| crystal | space group | theory | formation energy per atom [eV/atom] | measured |
|---|---|---|---|---|
| Sr2LaO3 | P-3m1 | r2SCAN | -2.98 | - |
| α-MgCl₂ | - | r2SCAN+rVV10 | -2.23 | formation enthalpy = -641.7 kJ/mol (298 K, reviewed thermochemical data) |
| MoAlP | Fdd2 | r2SCAN | -0.41 | - |
| RuWGe | F4̄3m, #216 | HSE06 | -0.12 | - |
| Al₂₀Ga₄Fe₇ | Pm3̄, #200 | PBEsol | -0.30 | - |
| TiAlScBeO₆ | P2₁/c, #14 | r2SCAN | -3.38 | - |
| AlRe3O12 | R3m | r2SCANh | -1.89 | - |
| SnIBr | Pnma, #62 | r2SCAN | -0.69 | - |